Simulation summary

Formula; Space group; Method; Bulk modulus [GPa]; measured
hexagonal Mg8ZnN6; P63/mcm, hexagonal; r²SCAN; 121; -
cubic Nb11W5; Pm-3m, cubic; r²SCAN; 214; -
tetragonal Mn7GeN2; P4/mmm, tetragonal; r²SCAN; 108; -
hexagonal LuInO3; P63cm, hexagonal; r²SCAN; 166; -
V2O5; C2/m; r2SCAN+D4; 73; V2O5 (Pmmn): bulk modulus = 50 GPa
hexagonal Sc2TiGeN2; P63/mmc, hexagonal; r²SCAN; 163; -
antipovite (Cu5O2(PO4)2); -; r2SCAN+U; 77; -
double perovskite Mn2FeSbO6; -; r2SCAN+U; 186; -
orthorhombic Ca3Au2Bi2; Immm, orthorhombic; r2SCAN+rVV10; 49; -
orthorhombic Tb3OsB7; Cmcm, orthorhombic; r²SCAN; 183; -
monoclinic Ag2CdSiTeSe3; Cm, monoclinic; r²SCAN; 49; -
tetragonal Ca2ZnN2; I4/mmm, tetragonal; r²SCAN; 88; -
In3GaP4; P-43m; r2SCAN+rVV10; 75; -
trigonal Bi2Mg4O9; P-3c1, trigonal; r²SCAN; 141; -
rhombohedral AgTaWO6; R3, rhombohedral; r2SCAN+rVV10; 144; -
tetragonal Sc10Al4O3; I4/mmm, tetragonal; r²SCAN; 95; -
half-Heusler ZrPdSn; -; r2SCAN+rVV10; 133; -
quadruple perovskite CCTO; -; r2SCAN+U; 227; bulk modulus = 212 GPa (powder, energy-dispersive X-ray diffraction to 46 GPa at room temperature)
orthorhombic calcium magnesium dioxide; Pmmn, orthorhombic; r²SCAN; 136; -
monoclinic barium tetrafluoroborate; C2/m, monoclinic; r²SCAN; 43; -
monoclinic Tb4Fe29Si5; C2/m, monoclinic; r²SCAN; 123; -
rhombohedral Ac3Pt7Cu2; R-3m, rhombohedral; r²SCAN; 148; -
NiSO4; Cmcm; r2SCAN+U; 94; -
hexagonal CaCuBi; P63/mmc, hexagonal; r²SCAN; 51; -
rhombohedral dysprosium aluminium borate; R32, rhombohedral; r²SCAN; 207; -
cubic Mn3Co8Si5; Pm-3m, cubic; r²SCAN; 238; -
hexagonal Ba3WN3; P63/m, hexagonal; r²SCAN; 43; -
orthorhombic Ba3Pd2Au3; Cmcm, orthorhombic; GGA-PBEsol; 43; -
hexagonal Fe3AlSi2; P6/mmm, hexagonal; r²SCAN; 148; -
cubic NaHf3N4; Pm-3m, cubic; r²SCAN; 247; -
orthorhombic La3InTe6; Cmc21, orthorhombic; r²SCAN; 37; -
tetragonal thallium monoselenide; -; r2SCAN+rVV10; 31; bulk modulus = 26.8 GPa (TlSe type (TlSe I), polycrystal, 298 K, high-pressure X-ray diffraction)